DFT results

crystal  space group  system  functional  remark  result  experimental value
Ba$_3$TaTi$_2$O$_9$  P4/mmm  -  WC  doubtful: it includes the strain energy of another functional's geometry  ΔE$_f$ -3.34 eV atom⁻¹  -
YInN$_2$  P4/mmm  -  PW91  doubtful  electronic density of states near the Fermi level (within about 0.2 eV) 0.032 states/eV per atom  -
B$_2$NP  Cmm2  -  DFT (r2SCAN)  -  electron effective mass 0.42 mₑ  -
3C-SiC  F$\bar{4}$3m  +3% (111) biaxial strain  PET-OMAD-S (machine-learned potential)  -  atomic volume 10.9 Å3/atom  unstrained SiC (F-43m): volume = 10.35 Å³/atom (diffraction)
CdTeMoO$_6$  -  2D sheet, biaxial strain ε$_∥$ = +1%  PET-OMat-S+D3(BJ) (machine-learned potential)  -  strain-induced change in total energy 1.426 meV per atom; mean in-plane stress (σ$_{xx}$ + σ$_{yy}$)/2 (negative in compression) 1.436 N/m  -
Hg2Ca2AsSb  P4mm  -  PET-OMat-S (machine-learned potential)  -  elastic stiffness constant C$_{44}$ 5.98 GPa; VRH Poisson's ratio 0.313; polycrystalline longitudinal elastic wave velocity v$_l$ 2.742 km/s; speed of sound (shear waves, polycrystal) 1.430 km/s; θ$_D$ from elastic constants 150.9 K  -
SnV2CGe2  I-4m2  -  DFT (PBE)  -  electronic density of states near the Fermi level (within about 0.2 eV) 0.634 states/eV per atom  -
Ti4CrN5  R-3m  -  DFT (PBE)  -  atomic volume 9.4 Å3/atom  -
EuGa3Al  I4mm  -  DFT (PBE)  -  ΔE$_f$ -0.41 eV atom⁻¹  -
Sc$_2$In$_2$GaN$_5$  Imm2  -  DFT (PBEsol)  -  crystallographic density D$_x$ 6.652 g/cm^3; mean distance to the closest neighbouring atom 2.204 Å; cell length a 3.177 Å; b-axis lattice constant 4.570 Å; c lattice constant 15.79 Å; average distance from the Ga site to its 6 nearest neighbors 2.199 Å  -
Ag$_3$Mo  Fm$\bar{3}$m  -  DFT (PBE)  not the ground state  atomic volume 17.3 Å3/atom  -
Co  Fm$\bar{3}$m  -0.5% [110] uniaxial strain  PW91  -  electronic density of states near the Fermi level (within about 0.2 eV) 1.125 states/eV per atom; mean magnitude of the group velocity on the Fermi surface 3.792 10⁵ m/s; spin polarization P close to the Fermi level -73.60 %; maximum spin magnetic moment on a single atom 1.669 Bohr magnetons  Co (cubic close-packed (fcc), nanocrystalline, Fm-3m): ordered moment = 1.8 μB (film, 21.6 nm, for Co, 300 K, SQUID magnetometry)
Lu$_2$GaAlO$_6$  R3  -  DFT (PBEsol)  -  ΔE$_f$ -3.00 eV atom⁻¹  -
SrPt$_2$As$_2$  P4/nmm  under biaxial strain of -2.4% in the (100) plane, other dimensions fixed  PET-OMat-S (machine-learned potential)  -  strain-induced change in total energy 17.86 meV per atom; average in-plane stress (σ$_{xx}$ + σ$_{yy}$)/2 (tensile > 0) -6.206 GPa  -
spinel CdCr$_2$S$_4$  Fd$\bar{3}$m  +1% (001) biaxial strain  PBEsol+U  -  magnetic moment 0.86 μB per atom  CdCr2S4 (Fd-3m): net moment = 0.857 μB/atom (at 2 K, by SQUID magnetometry, on a single crystal)
MgZnF$_4$  P$\bar{4}$2$_1$m  under biaxial strain of +3% in the (001) plane, other dimensions fixed  PBE+D3  -  calculated band gap E$_g$ 4.52 eV  -
MgZnO$_2$  R3m  +2% (10$\bar{1}$0) biaxial strain  GW (G0W0 from PBE)  -  calculated minimum vertical band gap 3.034 eV  MgZnO2 (alloy, P63mc): band gap = 4.5 eV (film)
Al2PSb  R3m  +0.5% biaxial strain in the (0001) plane  DFT (PBE)  -  relative change in the (0001) interplanar spacing -0.244 %  -
TiC  P6$_3$/mmc  -  GFN1-xTB (tight binding)  -  atomic volume 11.6 Å3/atom  TiC (Fm-3m): volume = 10.13 Å³/atom (diffraction)
β′-AuZn  -  -  rSCAN  doubtful  mean magnitude of the group velocity on the Fermi surface 16.77 10⁵ m/s  -
Ag$_2$AlGaS$_4$  I$\bar{4}$  -  MS2  -  electron effective mass 0.21 mₑ  -
In8PAs7  I-42m  -  MACE-MPA-0+D3(BJ) (machine-learned potential)  -  shear modulus (VRH average) 21.43 GPa; Young's modulus (Voigt–Reuss–Hill average) 57.46 GPa; elastic stiffness constant C$_{11}$ 75.43 GPa; elastic stiffness constant C$_{12}$ 52.48 GPa; elastic stiffness constant C$_{13}$ 52.44 GPa; elastic stiffness constant C$_{33}$ 75.01 GPa  -
PdNi3Si4  Pm  +3% biaxial strain in the (001) plane  GFN1-xTB (tight binding)  doubtful: it relaxed to a cell whose proportions differ from the given one's by over 8%  atomic volume 14.7 Å3/atom  -
RuRhAl  Pmmm  -  SevenNet-0 (machine-learned potential)  -  atomic volume 17.2 Å3/atom  -